First-principles data

Crystal & Space group & System & Method & Result & expt. \\
\hline
LiSrSb & Pnma & - & HSE06 hybrid DFT & HSE06 BTE lattice thermal conductivity κ$_L$ in the best-conducting direction at 300 K 3.97 W m-1 K-1 & - \\
La$_2$Pt$_8$As & P4/mmm & - & r2SCAN meta-GGA & bulk elastic modulus 162 GPa & - \\
Sc2Mg2Hf & I4/mmm & - & r2SCAN meta-GGA & G 38 GPa; elastic modulus 93 GPa & - \\
Rh3CuAl2 & P-3m1 & (10-10) surface & r2SCAN meta-GGA & γ$_{surf}$ 2.43 J m-2 & - \\
Pd7Au4Cd & P-1 & - & r2SCAN meta-GGA & density ρ 14.17 g/cm3; E$_{hull}$ (compound itself excluded from the hull) -4 meV per atom; cohesive energy 3.80 eV/atom; DOS at the Fermi level 0.52 per eV per atom & - \\
NaY2F7 & R-3m & - & r2SCAN meta-GGA & density ρ 3.94 g/cm3; E$_{hull}$ (compound itself excluded from the hull) 65 meV per atom; cohesive energy 5.68 eV/atom & - \\
D019 trititanium aluminide & - & - & r2SCAN meta-GGA & root-mean-square Fermi speed ⟨v_F²⟩^(1/2) 2.53 10⁵ m/s; a-axis plasma frequency 1.64 eV; Drude plasma frequency for E ∥ b 1.64 eV; plasma energy along the c direction 3.15 eV & - \\
Li$_6$ZnCl$_8$ & Fm-3m & - & Boltzmann equation in the hybrid HSE06 & phonon ⟨Γ/ω⟩ at 300 K (HSE06, BTE) 24.10 % & - \\
Mg$_4$Mo$_2$O$_9$ & P-3c1 & - & HSE06 hybrid DFT & calculated direct band gap 1.52 eV; calculated fundamental gap including spin–orbit effects 1.46 eV; density ρ 4.61 g/cm3 & - \\
lanthanum stannate (La$_2$Sn$_2$O$_7$) & P-1 & - & r2SCAN meta-GGA & heat of formation -2.63 eV/atom & La2Sn2O7 (Fd-3m): formation enthalpy = -3091 kJ/mol (drop solution calorimetry with the oxides' enthalpies) \\
MgZnTi2O6 & R3 & temperature: 300 & HSE06 hybrid DFT & c-axis lattice thermal conductivity at 300 K from the Boltzmann transport equation with HSE06 5.29 W m-1 K-1 & - \\
K$_3$Ca$_2$BiO$_6$ & C2/m & - & r2SCAN meta-GGA & G 45 GPa; elastic modulus 112 GPa & - \\